Computed values

CeNaS₂ [R3̄m, rhombohedral]
functional: PBEsol+SOC
net magnetization: 0.24 μB per atom

As₂CoLaPt [I4̄m2, tetragonal]
functional: optB88-vdW
net magnetization: 0.26 μB per atom

B₈MnW₃ [Fmmm, orthorhombic]
functional: HISS
remark: not the ground state
net magnetization: 0.39 μB per atom

MnAl [P4/mmm]
functional: HISS
net magnetization: 1.89 μB per atom

Li₂NiO₂ [P3̄m1, trigonal]
functional: DFT-LDA
net magnetization: 0.40 μB per atom

magnetite (Fe3O4) [Fd-3m], at 20 GPa
functional: PBEsol+SOC
remark: doubtful: the run may have ended in a false, metastable or unconverged electronic or spin state
net magnetization: 0.86 μB per atom
experiment: Fe3O4 (inverse spinel, Fd-3m) at ambient pressure: saturation moment per atom = 0.586 μB (low temperature)

CoNiPt₂ [P4/mmm, tetragonal]
functional: vdW-DF-cx
net magnetization: 0.86 μB per atom

CCrFe₂Sn [P4/mmm, tetragonal], -3% strain applied along the [001] axis
functional: r²SCAN+SOC
net magnetization: 1.23 μB per atom

B₂Co₂MnNi [Fmm2, orthorhombic]
functional: AM05
net magnetization: 0.85 μB per atom

D019 Fe₃Sn [P6₃/mmc, hexagonal], +2.4% biaxial strain in (0001), no Poisson relaxation
functional: HSE
net magnetization: 2.21 μB per atom
experiment: Fe3Sn (P63/mmc): net moment = 1.7 μB/atom (at 2 K, by SQUID magnetometry, on a single crystal)

AgBaCuS₄V [C2, monoclinic]
functional: WC
net magnetization: 0.13 μB per atom

Al₂MnTe₄ [I4̄2m, tetragonal], [001]–[110] shear strain: +3.38%
functional: DFT-LDA
net magnetization: 0.00 μB per atom

Cl₃Cu [C2/m, monoclinic], under uniaxial strain of -3.6% in the [001] direction, other dimensions fixed
functional: HISS
net magnetization: 0.00 μB per atom

AgCrO₂ [Cmcm, orthorhombic]
functional: r²SCAN
net magnetization: 0.00 μB per atom

BaIrO₆Pd [P312, trigonal], -2.4% biaxial strain in (0001), no Poisson relaxation
functional: BLYP
net magnetization: 0.33 μB per atom

AuMnO₂ [C2/m, monoclinic]
functional: r²SCAN
remark: not the ground state
net magnetization: 1.00 μB per atom

BiGd₂O₂ [I4/mmm, tetragonal]
functional: SCAN+rVV10
net magnetization: 2.80 μB per atom

YFe2GeSi [I4mm], +1.5% biaxial strain in the (001) plane
functional: r²SCAN
remark: doubtful: it relaxed to a cell whose proportions differ from the given one's by over 8%
net magnetization: 1.02 μB per atom

Co₂NiPtRu₂ [P4/mmm, tetragonal]
functional: r²SCAN
net magnetization: 1.05 μB per atom

Co5Pd [P-3m1], at 5 GPa
functional: LAK
net magnetization: 1.62 μB per atom

Ag₅Ti [P4/mmm, tetragonal], fixed ZrAg₅ cell
functional: HISS
net magnetization: 0.27 μB per atom

full-Heusler MnRh2Sb [Fm-3m]
functional: HSE
net magnetization: 1.50 μB per atom

Ge₂Ni₂PdTa [P4mm, tetragonal]
functional: rMS-RPBEl
net magnetization: 0.11 μB per atom

Co₄IrRh₅ [Cmmm, orthorhombic]
functional: GGA-PBEsol
remark: not the ground state
net magnetization: 0.58 μB per atom

AgCoTi₄ [P4/mmm, tetragonal]
functional: DFT-LDA
net magnetization: 0.00 μB per atom

FeGaLa₆O₂ [Fm3̄m, cubic]
functional: LDA+U
remark: not the ground state
net magnetization: 0.37 μB per atom

BaSrCrTaO6 [F-43m], at 4 GPa
functional: HSE
remark: not the ground state
net magnetization: 0.30 μB per atom

MnSi2 [P4/mmm]
functional: WC
net magnetization: 0.13 μB per atom

Fe2AlGe [Fm-3m]
functional: HSE
net magnetization: 0.00 μB per atom

Co₃Cu [P4/mmm, tetragonal]
functional: GGA-PBEsol
net magnetization: 1.19 μB per atom

Ti2Ru [P-3m1]
functional: r²SCAN+rVV10
net magnetization: 0.41 μB per atom

MnFe2Si [Fm-3m]
functional: MS0
net magnetization: 0.75 μB per atom
experiment: saturation moment per atom = 0.65 μB (magnetization)